{"formula": "Rb2SnH6 (rubidium tin hydride)", "sg": "Fm-3m, #225", "xc": "PET-OMat-S (machine-learned potential)", "arithmetic mean of the Voigt and Reuss shear moduli [GPa]": 6.08, "E_VRH [GPa]": 15.50, "elastic stiffness coefficient c11 [GPa]": 18.72, "elastic stiffness coefficient c12 [GPa]": 7.89, "elastic stiffness coefficient c44 [GPa]": 6.57, "VRH Poisson's ratio": 0.275}
{"formula": "TeO3", "sg": "R-3c", "case": "+1.6% biaxial strain in the (10-10) plane", "xc": "r2SCAN", "remark": "without LO-TO splitting", "ω_max(Γ) [cm-1]": 828}
{"formula": "MgZnS2 (magnesium zinc sulfide)", "sg": "P3m1, #156", "case": "+1% uniaxial strain along [1-100]", "xc": "r2SCAN", "strain energy per atom [meV atom⁻¹]": 0.485, "σ (uniaxial, tension positive) [GPa]": 0.738}
{"formula": "Ba2PI", "sg": "R3m, #160", "xc": "TASK", "me* [m₀]": 0.60}
{"formula": "V5Mg intermetallic", "sg": "Cmmm, #65", "xc": "PBEsol", "lowest optical-branch frequency at the BZ center (negative for an imaginary mode) [cm-1]": 123.9}
{"formula": "CsCdSb (cesium cadmium antimonide)", "sg": "P4/nmm, #129", "xc": "HSE06", "average volume per atom [Å³/atom]": 37}
{"formula": "LaCu2Sn3 intermetallic", "sg": "P6/mmm, #191", "xc": "LDA", "lowest optical-branch frequency at the BZ center (negative for an imaginary mode) [cm-1]": -35.32}
{"formula": "O", "sg": "Cmcm, #63", "case": "at 3 GPa", "xc": "LDA", "lowest optical-branch frequency at the BZ center (negative for an imaginary mode) [cm-1]": 155.7}
{"formula": "Mg2HgZn5Te8 (magnesium mercury zinc telluride)", "sg": "P3m1, #156", "xc": "r2SCAN", "average volume per atom [Å³/atom]": 31}
{"formula": "Na2SiGeH6", "sg": "Pm, #6", "xc": "PBEsol", "formation energy per atom [eV atom⁻¹]": -0.1}
{"formula": "Ti3Si (titanium silicide)", "sg": "Pm-3n, #223", "case": "on the lattice of V3Si", "xc": "PBEsol+SOC", "mean density of states in a window of roughly ±0.2 eV centred on EF [states/eV per atom]": 1.166}
{"formula": "BiInS3", "sg": "P21/m", "xc": "PBEsol", "lowest optical-branch frequency at the BZ center (negative for an imaginary mode) [cm-1]": 39.59}
{"formula": "MgTe (magnesium telluride)", "sg": "Fm-3m, #225", "xc": "r2SCAN", "calculated band gap Eg [eV]": 1.0, "experiment": "MgTe (phase not stated): band gap 3.5 eV (approximate)"}
{"formula": "CsCl-type AlRu", "case": "-1% biaxial strain in the (110) plane", "xc": "PBEsol", "average volume per atom [Å³/atom]": 13, "experiment": "unstrained AlRu (Pm-3m): volume 13.39 Å³/atom (diffraction)"}
{"formula": "Mg2Ru2P (magnesium ruthenium phosphide)", "sg": "P4/mbm, #127", "xc": "PBEsol", "elastic stiffness coefficient c33 [GPa]": 189.3, "elastic stiffness coefficient c44 [GPa]": 46.03, "VRH Poisson's ratio": 0.309, "polycrystalline longitudinal sound velocity [km s⁻¹]": 6.138, "aggregate shear-wave velocity VS [km s⁻¹]": 3.227, "Debye temperature from elastic wave velocities [K]": 430.7}
{"formula": "BaSnTe2", "sg": "P4/mmm", "xc": "LDA", "average volume per atom [Å³/atom]": 36}
{"formula": "HfGeO4", "sg": "Cmmm, #65", "case": "+1% biaxial strain in the (001) plane", "xc": "GW (G0W0@r2SCAN)", "calculated band gap Eg [eV]": 3.7}
{"formula": "YAlF6 (yttrium aluminum fluoride)", "sg": "Fm-3m, #225", "case": "+3% biaxial strain in the (001) plane", "xc": "PBEsol", "average volume per atom [Å³/atom]": 17}
{"formula": "ZnS (zinc sulfide)", "sg": "P3m1, #156", "case": "-1% biaxial strain in the (10-10) plane", "xc": "r2SCAN", "lowest optical-branch frequency at the BZ center (negative for an imaginary mode) [cm-1]": 27.58}
{"formula": "WRuPtNi", "sg": "Pmmm", "xc": "r2SCAN", "mean density of states in a window of roughly ±0.4 eV centred on EF [states/eV per atom]": 0.809, "max. Γ phonon freq. (computed cell) [cm-1]": 231.7, "mixing enthalpy with respect to P4/mmm WRu2Ni and P4/mmm WPt2Ni [meV atom⁻¹]": -70.70}
{"formula": "LuGeS", "sg": "P4/nmm, #129", "xc": "HSE06", "calculated band gap Eg [eV]": 0.0}
{"formula": "rock-salt ZnO", "sg": "Fm-3m", "case": "-1.5% uniaxial strain along [001]", "xc": "rigid-ion Morse (force field)", "average volume per atom [Å³/atom]": 9, "experiment": "unstrained ZnO (P63mc): volume 11.80 Å³/atom (diffraction)"}
{"formula": "Ca2Zn4S5Se", "sg": "P3m1", "xc": "HISS", "calculated band gap Eg [eV]": 2.8}
{"formula": "Hf2MoCu intermetallic", "sg": "P4/mmm, #123", "xc": "PBEsol+DMFT", "largest persistent d-electron local moment in the paramagnet [Bohr magnetons]": 0.126, "largest instantaneous d-electron local moment [Bohr magnetons]": 1.706, "ratio of the quasiparticle effective mass to the band mass": 1.042}